With SOGGA, we obtain for a neutral vacant zirconium site in Mg<sub>3</sub>Zr (space group P4/mmm) (48-atom cell) a mean density of states in a window of roughly ±0.4 eV centred on E<sub>F</sub> of 0.647 states/eV per atom.
With HISS, we obtain for Fe<sub>3</sub>SiZr<sub>2</sub> (space group P6<sub>3</sub>/mmc) a mean density of states in a window of roughly ±0.4 eV centred on E<sub>F</sub> of 0.412 states/eV per atom, a spin polarisation of the electronic states near the Fermi level of -15.39 % and a maximum atom-resolved spin moment of 2.897 μ_B.
With r2SCAN+SOC, we obtain for TeTi<sub>2</sub> (space group I4/mmm) a mean density of states in a window of roughly ±0.4 eV centred on E<sub>F</sub> of 0.807 states/eV per atom.
With SOGGA11, we obtain for BRuTa (space group Pmma) a mean density of states in a window of roughly ±0.4 eV centred on E<sub>F</sub> of 0.506 states/eV per atom.
With DFT (r2SCAN), we obtain for Hf<sub>7</sub>NbRh<sub>2</sub>Zn<sub>2</sub> (space group P4mm) (middle pair) a mean density of states in a window of roughly ±0.4 eV centred on E<sub>F</sub> of 0.604 states/eV per atom.
Calculations on a neutral vacant copper site in Ag<sub>3</sub>Cu (space group P4/nmm) (32-atom cell) with r2SCAN+SOC yield a mean density of states in a window of roughly ±0.4 eV centred on E<sub>F</sub> of 0.276 states/eV per atom.
Calculations on Cd substituting for Nb in Nb3Te (space group Pm-3n) (1 in 24) with DFT (PBEsol) yield a mean density of states in a window of roughly ±0.4 eV centred on E<sub>F</sub> of 0.600 states/eV per atom.
With DFT (r2SCAN), we obtain for a neutral La interstitial in La3Pd (space group Cmcm) (24-atom cell) a mean density of states in a window of roughly ±0.4 eV centred on E<sub>F</sub> of 1.156 states/eV per atom.
Calculations on Lu substituting for Y in CaYIr4 (space group F-43m) (1 in 4) with HISS yield a mean density of states in a window of roughly ±0.4 eV centred on E<sub>F</sub> of 0.549 states/eV per atom.
With WC, we obtain for CdO (space group Fm-3m) a mean density of states in a window of roughly ±0.4 eV centred on E<sub>F</sub> of 0.273 states/eV per atom.
With DFT (PBEsol), we obtain for neutral antisite lanthanum on the ruthenium sublattice (site 1 of 3) in Ge<sub>4</sub>La<sub>2</sub>RhRu<sub>3</sub> (space group P-4m2) (30-atom cell) a mean density of states in a window of roughly ±0.4 eV centred on E<sub>F</sub> of 0.536 states/eV per atom.
With DFT (PBEsol), we obtain for a neutral vacant potassium site in KNa<sub>2</sub>NiO<sub>2</sub> (space group I4/mmm) (30-atom cell) a mean density of states in a window of roughly ±0.4 eV centred on E<sub>F</sub> of 0.458 states/eV per atom, a spin polarisation of the electronic states near the Fermi level of -99.14 %, a net spin magnetization integrated over the cell of 6 μ_B and a maximum atom-resolved spin moment of 0.861 μ_B.
With TM, we obtain for FeMgP<sub>2</sub>Ru (space group I-4m2) a mean density of states in a window of roughly ±0.4 eV centred on E<sub>F</sub> of 0.539 states/eV per atom.
Calculations on L12 Mn3Ge (space group Pm-3m) with DFT (r2SCAN) yield a mean density of states in a window of roughly ±0.4 eV centred on E<sub>F</sub> of 0.756 states/eV per atom, a spin polarisation of the electronic states near the Fermi level of -32.96 % and a maximum atom-resolved spin moment of 3.178 μ_B. When it is measured, the ordered moment is 0.87 μB (powder, for Mn, saturation magnetisation per Mn).
With r2SCAN+SOC, we obtain for Ag<sub>3</sub>AuBa<sub>2</sub>Sn<sub>4</sub> (space group P-4m2) a mean density of states in a window of roughly ±0.4 eV centred on E<sub>F</sub> of 0.461 states/eV per atom.
With optPBE-vdW, we obtain for a neutral vacant tellurium site (3-fold site) in LaTe<sub>3</sub>Zr (space group C2/m) (30-atom cell) a mean density of states in a window of roughly ±0.4 eV centred on E<sub>F</sub> of 0.653 states/eV per atom.
Calculations on CCoFe<sub>2</sub>Ga (space group P2/m) with GAM yield a mean density of states in a window of roughly ±0.4 eV centred on E<sub>F</sub> of 0.848 states/eV per atom, a spin polarisation of the electronic states near the Fermi level of -53.55 % and a maximum atom-resolved spin moment of 2.191 μ_B.
Calculations on Zr substituting for Sb in famatinite Cu3SbS4 (space group I-42m) (1 in 4) with r2SCAN+SOC yield a mean density of states in a window of roughly ±0.4 eV centred on E<sub>F</sub> of 0.383 states/eV per atom.
Calculations on neutral antisite magnesium on the aluminum sublattice (8-fold site) in Al<sub>2</sub>InMgSr (space group Imm2) (25-atom cell) with DFT (r2SCAN) yield a mean density of states in a window of roughly ±0.4 eV centred on E<sub>F</sub> of 0.281 states/eV per atom.
With DFT (r2SCAN), we obtain for Mg substituting for Sn in A15 Nb3Sn (space group Pm-3n) (1 in 8) a mean density of states in a window of roughly ±0.4 eV centred on E<sub>F</sub> of 1.120 states/eV per atom.
With hybrid DFT (HSE06), we obtain for a substitutional magnesium impurity at the tin site in ordered Ru<sub>2</sub>ZnSn<sub>0.5</sub>Ge<sub>0.5</sub> (space group P4/mmm) (1 in 4) a mean density of states in a window of roughly ±0.4 eV centred on E<sub>F</sub> of 0.781 states/eV per atom.
With r2SCAN+SOC, we obtain for a neutral vacant platinum site in PtRh<sub>3</sub> (space group Pm-3m) (32-atom cell) a mean density of states in a window of roughly ±0.4 eV centred on E<sub>F</sub> of 1.420 states/eV per atom.
With r2SCAN+SOC, we obtain for a substitutional zinc impurity at the silver site in AgCoRu<sub>6</sub> (space group P4/mmm) (1 in 4) a mean density of states in a window of roughly ±0.4 eV centred on E<sub>F</sub> of 1.234 states/eV per atom.
With TM, we obtain for GaMgPd<sub>2</sub> (space group P6<sub>3</sub>/mmc) a mean density of states in a window of roughly ±0.4 eV centred on E<sub>F</sub> of 0.405 states/eV per atom.
With hybrid DFT (HSE06), we obtain for a substitutional aluminum impurity at the scandium site in BiO<sub>6</sub>Ru<sub>2</sub>Sc (space group R3) (1 in 4) (remark: doubtful: the average over energy may be far from the value at the Fermi level itself, and can even change the other way) a mean density of states in a window of roughly ±0.4 eV centred on E<sub>F</sub> of 0.354 states/eV per atom.
With rVV10, we obtain for a substitutional bromine impurity at the selenium site (site 6 of 9) in SSe<sub>9</sub>Sn<sub>3</sub>Ti<sub>2</sub> (space group P1) (1 in 18) a mean density of states in a window of roughly ±0.4 eV centred on E<sub>F</sub> of 0.327 states/eV per atom.
Calculations on ordered Si<sub>0.5</sub>Sn<sub>0.375</sub>Ge<sub>0.125</sub> (space group P-43m) with DFT (LDA) yield a mean density of states in a window of roughly ±0.4 eV centred on E<sub>F</sub> of 0.028 states/eV per atom.
Calculations on Au<sub>3</sub>Hf<sub>2</sub>Rh (space group P4mm) with hybrid DFT (HSE06) yield a mean density of states in a window of roughly ±0.4 eV centred on E<sub>F</sub> of 0.337 states/eV per atom.
Calculations on neutral antisite nickel on the copper sublattice (site 3 of 3) in Cu<sub>5</sub>NiPt<sub>2</sub> (space group Pbam) (32-atom cell) with DFT (r2SCAN) yield a mean density of states in a window of roughly ±0.4 eV centred on E<sub>F</sub> of 0.780 states/eV per atom.
With hybrid DFT (HSE06), we obtain for Al<sub>5</sub>Cu<sub>4</sub>Ru (space group Cm) a mean density of states in a window of roughly ±0.4 eV centred on E<sub>F</sub> of 0.264 states/eV per atom.
Calculations on MgAl2 (space group Fddd) with DFT (PBEsol) yield a mean density of states in a window of roughly ±0.4 eV centred on E<sub>F</sub> of 0.425 states/eV per atom.
Calculations on a neutral La vacancy (14-fold site) in La3YGa4 (space group P4/mmm) (32-atom cell) with hybrid DFT (HSE06) yield a mean density of states in a window of roughly ±0.4 eV centred on E<sub>F</sub> of 0.538 states/eV per atom.